Formula  Space group  System  measured  Method  Volume [Å³ per atom]
Cl$_6$Cs$_2$Zr  P$\bar{3}$m1  +1% uniaxial strain along [1-100]  unstrained Cl6Cs2Zr (Fm-3m): volume = 31.31 Å³/atom (diffraction)  PBEsol  30.3
Al$_2$V$_2$Zn  P$\bar{1}$  -  -  PET-OMat-S (machine-learned potential)  14.5